Simulation summary

Hf6RuGa2 in P-62m, Cd substituting for Ga, 1 in 6 | optB88-vdW | D(E) averaged from about 0.4 eV below to about 0.4 eV above E_F: 1.033 states/eV per atom
MgAu2AgAl2 in No. 164 | r²SCAN | ΔH_f: -0.4 eV/atom
In5Al2As7 in No. 119, neutral As vacancy (site 3 of 4), relative to the pure elements, supercell of 28 atoms | r²SCAN | formation energy: 3.3 eV
TaNb3Ru in No. 8 | r²SCAN+D3(BJ) (remark: doubtful: it includes the strain energy of another functional's geometry) | ΔE_mix vs. R-3m Nb4Ru and R-3m Ta4Ru: 17.07 meV/atom
Hg3SeTe2 in No. 44, (010) slab, 13.6 Å slab | GGA-PBEsol | calculated bandgap energy: 0.2 eV
SrMg2Pt in No. 63 | PET-MAD-S 1.6 (machine-learned potential) | ΔH_f: -0.7 eV/atom
Mg2CdS2Se in No. 36, (100) slab, 18.5 Å slab | r²SCAN+D4 (remark: doubtful: it includes the strain energy of another functional's geometry) | surface energy σ: 0.7 J/m^2
RuAgBi2O6 in No. 146, neutral interstitial Cu, supercell size: 30 atoms | HSE | calculated max. energy gap near E_F: 0.481 eV | calculated energy of the lowest unoccupied state relative to the highest occupied state: 0.481 eV | cell spin magnetic moment: 8 Bohr magnetons | largest single-site spin moment (m_max): 1.751 Bohr magnetons
MgNbRuAl in No. 216, (110) slab, 8.8 Å slab | HISS | calculated bandgap energy: 0.0 eV
CaZnSbH in No. 166, (11-20) slab, 10.8 Å slab | HSE | calculated bandgap energy: 1.5 eV
LaScRhSi2 in No. 119 | optPBE-vdW | D(E) averaged from about 0.4 eV below to about 0.4 eV above E_F: 0.452 states/eV per atom
CsCl2 in No. 12, (010) slab, 9.4 Å slab | PET-OMat-S (machine-learned potential) | surface energy σ: 0.2 J/m^2
Sr5Ga2Bi in No. 140 | MGGAC | D(E) averaged from about 0.4 eV below to about 0.4 eV above E_F: 0.768 states/eV per atom
coloradoite (HgTe), P substitutional on Hg, site fraction 1/16 | HSE | calculated max. energy gap near E_F: 0.637 eV | calculated energy of the lowest unoccupied state relative to the highest occupied state: 0.000 eV; vs experiment: undoped HgTe (F-43m): band gap = 0 eV (a semimetal, at an unstated temperature)
MgYScAl in F-43m, Ca substituting for Y, 1 in 8 | r²SCAN | D(E) averaged from about 0.4 eV below to about 0.4 eV above E_F: 0.607 states/eV per atom
Al3PAs2 in No. 119, (100) slab, 6.0 Å slab | GGA-PBEsol | avg. NN distance r_NN: 2.403 Å | film thickness (nucleus to nucleus): 4.478 Å | smallest interatomic separation: 2.350 Å
ZrWMo2S8 in P3m1, Fe substituting for Mo (site 2 of 2), 1 in 8 | r²SCAN | D(E) averaged from about 0.4 eV below to about 0.4 eV above E_F: 0.193 states/eV per atom | spin polarisation near the Fermi level: 32.31 % | cell spin magnetic moment: 2.123 Bohr magnetons | largest single-site spin moment (m_max): 2.683 Bohr magnetons
Au3Cu3Ga in No. 176, (0001) slab, 4.5 Å slab | r²SCAN | avg. NN distance r_NN: 2.610 Å | film thickness (nucleus to nucleus): 2.536 Å | smallest interatomic separation: 2.575 Å
B2 AgCd, (110) slab, 7.0 Å slab | r²SCAN | avg. NN distance r_NN: 2.898 Å | film thickness (nucleus to nucleus): 5.066 Å | smallest interatomic separation: 2.891 Å
zinc blende MgTe, Bi substitutional on Mg, site fraction 1/16 | r²SCAN | substitution energy E_sub: 3.6 eV
CdPSe2S in No. 12 | HSE06+D3 | calculated bandgap energy: 2.3 eV
Ti2RhGa3 in No. 194 | HSE | D(E) averaged from about 0.4 eV below to about 0.4 eV above E_F: 0.415 states/eV per atom
Hf3Ge2 in No. 127, (101) slab, 8.1 Å slab | HSE | electron work function: 3.9 eV
Cs2HgSnTe4 in I-42m | GGA-PBEsol | θ_D^el: 110.8 K